A15 OsCr3 by GAM -> calculated band gap 0.00 eV; vs expt.: band gap 0 eV (A15, a metal, no gap)
Ba2H3Br in P-3m1 by SCAN0 -> calculated band gap 4.04 eV
Bi2Sn3Sb6 in R3m, at 1 GPa by DFT (LDA) -> calculated band gap 0.00 eV
Al3CuP2S2 in P-4m2 by DFT-HSE06 -> calculated band gap 2.27 eV
Pt4MgCa in F-43m, using the CaMgNi4 cell parameters by DFT-HSE06 -> calculated band gap 0.00 eV
Sn6Cd2TeSe7 in I4/mmm, on the lattice of Sn6Ge2TeSe7 by DFT-PBEsol -> calculated band gap 0.00 eV
WSi8 in I4/mmm, using the WAl8 cell parameters by DFT-HSE06 -> calculated band gap 0.00 eV
HgMgSeTe in Pmm2 by GW (G₀W₀@PBE) -> calculated band gap 0.99 eV
K2NiF4-type ZrBa2O4, +1% uniaxial deformation along [001] by HSEsol -> calculated band gap 4.59 eV
chrome carbide in P4/mbm by DFT-r2SCAN -> calculated band gap 0.00 eV; vs expt.: Cr3C2 (Pnma): band gap 0 eV (metallic, no gap)
AlIn6Sb7 in R3m, +1.5% strain along [1-100], no Poisson relaxation by DFT-HSE06 -> calculated band gap 0.36 eV
Ni3Pd3Fe2 in Pmmm, (001) biaxial strain, ε = -3% by DFT-HSE06 -> calculated band gap 0.00 eV
Ti2Zr2CN3 in R3m, +2.4% uniaxial deformation along [0001] by DFT-HSE06 -> calculated band gap 0.00 eV
Pd2RuW2Si4 in P3m1, using the W2RuNi2Si4 cell parameters by DFT-PBEsol -> calculated band gap 0.00 eV
K2UF6 in P-62m by HISS -> calculated band gap 5.29 eV
ordered Sr0.5Ca0.5Te2 in P4/nbm, -0.8% uniaxial deformation along [110] by HSEsol -> calculated band gap 0.68 eV
lanthanum lutetium oxide in P3m1, +1.5% strain along [11-20], no Poisson relaxation by HSE06@PBE -> calculated band gap 5.98 eV; vs expt.: LaLuO3 (Pnma): optical gap 5.6 eV (at an unstated temperature, on a single crystal)
Ca3Bi3As2PS3 in Cm by DFT-HSE06 -> calculated band gap 1.46 eV
PtPd2V3 in P4/mmm, +2.4% uniaxial deformation along [110] by GW (G₀W₀@PBE) -> calculated band gap 0.00 eV
Sn2TaSSe5 in P3m1, (0001) biaxial strain, ε = -0.75% by HSE06+D3(BJ) -> calculated band gap 0.00 eV
Zr3PtS6Se2 in R-3m by DFT-HSE06 -> calculated band gap 1.03 eV
CaO6Br2 in C2/c by r2SCAN+rVV10 -> calculated band gap 4.38 eV
smithsonite (zinc carbonate) in R-3c by PBE0@PBE -> calculated band gap 6.66 eV
MoAlO2 in R-3m, at 16 GPa by DFT-HSE06 -> calculated band gap 0.00 eV